Calculated properties

We ran DFT (PBE) on the (0 0 1) face of periclase (magnesia) (slab thickness = 6.3 Å) and found that its calculated Eg^dir is 3.385 eV. When bulk MgO (Fm-3m) is measured, the band gap is 7.7 eV (approximate).
When α-magnesium dichloride is calculated with PBE+D3(BJ), the unit-cell edge length a is 3.617 Å, the c lattice constant is 17.57 Å, the calculated density is 2.382 g/cm3, the average nearest-neighbour interatomic distance is 2.501 Å and the average interlayer spacing is 5.857 Å. Experimentally, it has a = 3.632, c = 17.795 Å and a density of 2.32 g/cm³ (rhombohedral).
We ran DFT-LDA on a neutral Te vacancy in AgAlTe2 in R-3m (52-atom cell) (remark: doubtful) and found that its average DOS within approximately ±0.4 eV of the Fermi level is 0.264 states/eV per atom.
We ran DFT (r2SCAN) on Rh5Pt3 in I4/mmm, tetragonal and found that its ΔEf is -0.02 eV per atom.
We ran DFT (PBEsol) on the (010) surface of orthorhombic NiGe in Pnma (8.7 Å film) and found that its vacuum work function is 4.71 eV.
We ran DFT-LDA on TaCu3Se2S2 in Cmm2, orthorhombic (remark: doubtful: it includes the strain energy of another functional's geometry) and found that its ΔEf is -0.51 eV per atom.
We ran DFT (r2SCAN) on the (010) surface of FeNiB in Ima2 (10.0 Å film) and found that its average DOS within approximately ±0.2 eV of the Fermi level is 0.460 states/eV per atom, its spin polarisation of the electronic states near the Fermi level is -52.23 % and its maximum site-projected spin moment is 2.766 Bohr magnetons.
When ordered Mg0.75Zn0.25O in Pm-3m, cubic is calculated with DFT (r2SCAN), the ΔEf is -2.61 eV per atom.
When yttrium pyrosilicate in P2_1/m, monoclinic is calculated with DFT (r2SCAN), the unit-cell edge length a is 5.038 Å, the b is 8.075 Å and the c lattice constant is 7.342 Å. Experiment gives it a = 5.036, b = 8.065, c = 7.327 Å (single crystal, single-crystal X-ray diffraction, on the paper's own axes).
When zinc metastannate in C2/m, monoclinic is calculated with HSE06@PBE, the calculated Eg^dir is 2.777 eV. As measured, ZnSnO3 (R-3) has a band gap of 3.7 eV (powder, optical absorption).
We ran DFT (PBEsol) on the (11-20) face of SnPbSeTe in R3m, rhombohedral (slab thickness = 4.4 Å) and found that its surface energy is 0.26 J m-2.
We ran DFT (PBEsol) on a Mg atom occupying a Li lattice site in Nb2LiNaO6 in R3, rhombohedral (sublattice concentration 1/4) and found that its unit-cell edge length a is 5.333 Å, its c lattice constant is 13.79 Å, its mean dopant-site bond length (CN = 6) is 2.152 Å and its relative variation of the volume per atom is -0.207 %.
We ran PBE+D3(BJ) on YMoSe3 in P3m1 and found that its calculated energy gap is 0.00 eV.
When a neutral Si-site vacancy (next to 1 C) in GeSiCSn in P3m1, trigonal (32-atom cell, μi = μi(pure element)) is calculated with MACE-MPA-0 (machine-learned potential), the formation energy E_f is 1.90 eV.
We ran DFT (PBEsol) on the (010) surface of Al2GaP2As in Imm2 (17.6 Å film) and found that its average nearest-neighbour interatomic distance is 2.368 Å, its z_max − z_min of the slab's atomic positions is 16.07 Å and its min. internuclear distance is 2.330 Å.
We ran PET-OMat-S (machine-learned potential) on Fe6LiSiGe3 in R3m, rhombohedral and found that its mean atomic volume is 12.6 A^3/atom.
When ZrHf3O8 in C2/m is calculated with DFT (PBE), the mean Hf–neighbor distance (6 nearest neighbors) is 2.097 Å.
We ran rSCAN on NbCr3Ta2C6 in Pmmm, orthorhombic and found that its average DOS within approximately ±0.4 eV of the Fermi level is 0.422 states/eV per atom, its spin polarisation of the electronic states near the Fermi level is 12.28 % and its maximum site-projected spin moment is 2.337 Bohr magnetons.
We ran PBE+D3(BJ) on the (001) surface of AlPO4 in P21 (4.5 Å film) and found that its surface energy is 0.61 J m-2.
We ran DFT (PBE) on a neutral Se-site vacancy in hafnium silicon selenide in P4/nmm, tetragonal (calculated in a cell of 24 atoms) and found that its calculated HOMO-LUMO energy gap ΔEHL is 0.000 eV.
We ran DFT-LDA on a Si atom occupying a Ga lattice site (site 1 of 4) in Ga4TeSe2S in P3m1, trigonal (sublattice concentration 1/16) (remark: doubtful: it includes the strain energy of another functional's geometry) and found that its substitution energy is 1.29 eV.
We ran PET-MAD-S 1.6 (machine-learned potential) on the (11-20) face of AlInScN3 in P3m1, trigonal (slab thickness = 4.7 Å) and found that its surface energy is 2.62 J m-2.
When Cd2AsBr in P3m1, trigonal is calculated with MACE-MPA-0 (machine-learned potential) (remark: without LO-TO splitting), the highest-frequency Γ mode without LO–TO splitting is 138 cm^-1.
We ran DFT (PBEsol) on the (1 1 0) face of ordered PbS0.5Se0.5 in P4/mmm, tetragonal (slab thickness = 12.0 Å) and found that its IP is 4.42 eV.
We ran DFT (r2SCAN) on Ta substituting for Hf (site 2 of 2) in Hf2GeSiO8 in C2 (1 in 4) and found that its net magnetic moment of the simulation cell (spin only) is 1 Bohr magnetons and its maximum site-projected spin moment is 0.758 Bohr magnetons.
We ran PET-OMat-S (machine-learned potential) on a Mo atom occupying a vanadium lattice site in 211 MAX phase vanadium aluminum carbide (sublattice concentration 1/16) and found that its substitution energy is 0.60 eV.
When TiHfSiGeO8 in I-4m2, tetragonal is calculated with HSEsol, the calculated energy gap is 4.27 eV.
When ordered Ge1.5Si1.5N4 in C2, monoclinic is calculated with HSE06@PBE, the calculated maximum bandgap in the neighbourhood of the Fermi energy is 4.083 eV and the calculated HOMO-LUMO energy gap ΔEHL is 4.083 eV.
We ran GFN1-xTB (tight binding) on In2Ga3AlP6 in C2 and found that its mean atomic volume is 23.2 A^3/atom.
We ran DFT (PBEsol) on the (11-20) face of Cd4SSeTe2 in R3m, rhombohedral (slab thickness = 4.4 Å) and found that its IP is 5.59 eV.
When a neutral Hf vacancy (next to 5 C and 1 N) in Hf3C2N in I4/mmm (30-atom cell) is calculated with DFT (r2SCAN), the average DOS within approximately ±0.4 eV of the Fermi level is 0.213 states/eV per atom.
We ran DFT (PBE) on the (0 1 0) face of orthorhombic palladium monosilicide (slab thickness = 6.9 Å) and found that its vacuum work function is 4.60 eV.